DFT results

Compound & Space group & Case & Theory & Remark & Result & expt. \\
\hline
Al1 As3 Ga2(010) surface & Imm2 & film thickness 12.2 Å & MACE-MPA-0 (machine-learned potential) & - & specific surface energy 0.55 J/m2 & - \\
CdHgSSe & P3m1 & (11-20) surface, 4.3 Å film & DFT (PBE) & - & specific surface energy 0.14 J/m2 & - \\
Ti2HfCN2 & I4/mmm & Sn substituting for Ti, 1 in 10 & PW91 & doubtful: it includes the strain energy of another functional's geometry & substitutional energy 6.19 eV & - \\
NiSbS & P213 & (001) surface, 6.0 Å film & r2SCAN meta-GGA & - & theoretical VBM–CBM gap 0.00 eV & bulk NiSbS (P213): band gap 0 eV (metallic, no gap) \\
Cd1 Na2 O4 Si1 & C222$_1$ & Ga$_\text{Si}$ defect, 1 out of 4 & r2SCAN meta-GGA & - & total magnetization of the cell 1 Bohr magnetons; maximum local spin moment 0.157 Bohr magnetons & - \\
B4 Hf1 Mg1 & Pmmm & Li$_\text{Mg}$ defect, 1 out of 4 & PET-OMat-S (machine-learned potential) & - & substitutional energy 0.27 eV & - \\
Na2MgPb & P63/mmc & (10-10) surface, 13.4 Å film & DFT-LDA & - & specific surface energy 0.80 J/m2 & - \\
Hf3Ti2Ga3 & P63/mcm & - & r2SCAN meta-GGA & - & density of states within about 0.4 eV of the Fermi energy 0.631 states/eV per atom; spin polarization around the Fermi energy -8.65 %; maximum local spin moment 0.556 Bohr magnetons & - \\
Li2 Nb1 O6 Ta1 & R3 & V$_\text{Li}$ (q = 0) defect (site 2 of 2), 40-atom simulation cell & DFT (PBE) & - & avg. 1NN radial relaxation around the defect (+ outward, − inward) 0.106 Å; maximum host-atom displacement 0.133 Å & - \\
OsSbS & P21/c & (001) surface, 11.6 Å film & HSE06 hybrid DFT & - & work function 4.86 eV & - \\
Co1 Ti1 & Pm$\bar{3}$m & - & DFT (PBEsol) & - & volume 12.7 Å^3/atom & - \\
InGa2Sb3 & Imm2 & (100) surface, 8.8 Å film & HSE06 hybrid DFT & - & IP 4.91 eV & - \\
ScAl3N4 & Cm & (010) surface, 4.8 Å film & DFT (PBE) & - & average nearest-neighbor distance 1.863 Å; extent of the slab's atomic coordinates along the surface normal 3.494 Å; shortest interatomic distance d$_{min}$ 1.807 Å & - \\
S2 Se2 Ta1 W1 & P3m1 & V$_\text{Ta}$ (q = 0) defect, 24-atom simulation cell & r²SCAN+rVV10 & - & density of states within about 0.4 eV of the Fermi energy 0.245 states/eV per atom & - \\
Ge1 Si7 & P$\bar{4}$2m & Ga$_\text{Si}$ defect (site 3 of 3), biaxial ε$_∥$ = +2.4% on (001), doping level 1/28 & DFT (PBEsol) & - & cell length a 5.592 Å; cell parameter along the c axis 5.361 Å; relative change in volume per atom 0.123 % & - \\
Fe2Co2PtNi & P4/mmm & (110) surface, 6.1 Å film & DFT (PBE) & - & work function 4.90 eV & - \\
Al2 Ga2 N3 P1 & I$\bar{4}$2m & - & PET-OMat-S (machine-learned potential) & - & formation enthalpy -0.66 eV/atom & - \\
Co4 Ni1 O8 Pd1 Pt2 & C2/m & - & HSEsol & doubtful: a missing or small moment may come from starting with too little spin, or none & magnetization M 0.00 μB/atom & - \\
O2 Si1 & - & film, in (110) orientation,, approximately 9 Å thick & DFT (PBEsol) & - & cell length a 2.679 Å; length of lattice vector b 5.935 Å; average nearest-neighbor distance 1.736 Å; thickness between the outermost atoms 8.271 Å & - \\
In9 La1 Mg2 & P$\bar{3}$m1 & - & r2SCAN meta-GGA & - & volume 25.4 Å^3/atom & - \\
C1 N1 Zr2(10$\bar{1}$0) surface & R$\bar{3}$m & film thickness 5.7 Å & DFT-LDA & - & work function 4.09 eV & - \\
GeHfO4 & Cmmm & (100) surface, 6.6 Å film & WC & - & conduction band minimum below the vacuum level 6.57 eV & - \\
Cr1 N3 Ti2 & Immm & Bi$_\text{Ti}$ defect, dopant: Bi, 25% & DFT (PBE) & - & density of states within about 0.4 eV of the Fermi energy 0.403 states/eV per atom; spin polarization around the Fermi energy -12.36 %; total magnetization of the cell 4.311 Bohr magnetons; maximum local spin moment 2.470 Bohr magnetons & - \\
In1 N4 Sc1 Y2 & C2/m & - & DFT (PBEsol) & - & hole conductivity effective mass (directional harmonic mean) 0.579 m0 & - \\
As1 Cu1 P1 Y1(100) surface & P4/nmm & film thickness 5.7 Å & PET-OMAD-S (machine-learned potential) & - & specific surface energy 1.42 J/m2 & - \\
rocksalt AgCl(110) surface & - & film thickness 3.8 Å & HSE06 hybrid DFT & - & theoretical E$_g$ (direct) 3.216 eV & bulk AgCl (Fm-3m): smallest direct gap 5.15 eV \\
F4 Mg1 Zn1(100) surface & Cmmm & film thickness 13.4 Å & DFT (PBE) & - & specific surface energy 0.45 J/m2 & - \\
Ba2 N1(10$\bar{1}$1) surface & R$\bar{3}$m & film thickness 13.4 Å & DFT (PBEsol) & - & average nearest-neighbor distance 2.624 Å; extent of the slab's atomic coordinates along the surface normal 11.69 Å; shortest interatomic distance d$_{min}$ 2.560 Å & - \\
zincblende GaP & - & Pb$_\text{Ga}$ defect, 1 out of 16 & RPBE & - & theoretical largest E$_g$ near the Fermi energy 0.857 eV; theoretical E$_{LUMO}$ − E$_{HOMO}$ 0.000 eV & undoped GaP (zincblende, F-43m): band gap 2.25 eV (300 K) \\
L12 Pd$_3$Au & Pm$\bar{3}$m & - & EAM (force field) & - & Debye temperature (elastic) 233.5 K & - \\
TaN & P63/mmc & (10-10) surface, 7.5 Å film & DFT (PBEsol) & - & average nearest-neighbor distance 2.156 Å; extent of the slab's atomic coordinates along the surface normal 6.239 Å; shortest interatomic distance d$_{min}$ 2.104 Å & - \\
Ge2 N8 Si3 Sn1 & Pm & - & WC & doubtful: it includes the strain energy of another functional's geometry & enthalpy of mixing ΔH$_{mix}$ from the Pm end members Sn$_3$Si$_3$N$_8$ and Ge$_3$Si$_3$N$_8$ 35.59 meV per atom & - \\